Simulation summary

Task: estimate the r2SCAN+rVV10 result for matlockite-type lead fluorobromide.
Answer: volume 22 Å³ per atom
In the lab, it shows a volume of 22.10 Å³/atom (diffraction).

Q: What does revTPSS give for nickel(II) sulfate (NiSO<sub>4</sub>) (space group Cmcm)?
A: The volume is 11 Å³ per atom.
In experiments on it, the volume is 10.68 Å³/atom (diffraction).

Task: estimate the DFT (PBEsol) result for Cr5Si3 (space group I4/mcm).
Answer: volume 11 Å³ per atom
Measurements on Cr5Si3 (I4/mcm) find a volume of 12.18 Å³/atom (diffraction).

Task: estimate the vdW-DF-cx result for clinopyroxene CaFeSi<sub>2</sub>O<sub>6</sub>.
Answer: volume 11 Å³ per atom
Measurements on CaFeSi2O6 (C2/c) find a volume of 11.27 Å³/atom (diffraction).

Q: What does DFT (r2SCAN) give for Y2Fe14B (space group P42/mnm)?
A: The volume is 13 Å³ per atom.
In experiments on it, the volume is 13.54 Å³/atom (diffraction).

Q: What does DFT (PBE) give for beta-NaFeO2-type lithium thioindate?
A: The volume is 23 Å³ per atom.
When LiInS2 (Pna21) is measured, the volume is 22.43 Å³/atom (diffraction).

Q: What does MS2 give for Ni3TeO6 (space group R3)?
A: The volume is 10 Å³ per atom.
Experiment gives it a volume of 10.37 Å³/atom (292 K, diffraction).

Q: What does hybrid DFT (HSE06) give for orthorhombic silver sulphate (space group Fddd)?
A: The volume is 14 Å³ per atom.
As measured, it has a volume of 13.40 Å³/atom (diffraction).

Q: What does r2SCAN+rVV10 give for sinoite (disilicon dinitride oxide)?
A: The volume is 12 Å³ per atom.
In the lab, Si2ON2 (Cmc21) shows a volume of 11.70 Å³/atom (diffraction).

Q: What does B3LYP give for LuCo3B2 (space group P6/mmm)?
A: The volume is 11 Å³ per atom.
In experiments on it, the volume is 10.77 Å³/atom (diffraction).

Task: estimate the BEEF-vdW result for CASN (CaAlSiN<sub>3</sub>) (space group Cc).
Answer: volume 12 Å³ per atom

Q: What does optB86b-vdW give for tantalum trichloride (TaCl<sub>3</sub>) (space group C2/m)?
A: The volume is 23 Å³ per atom.
In the lab, TaCl3 (Fd-3m) shows a volume of 41.17 Å³/atom (diffraction).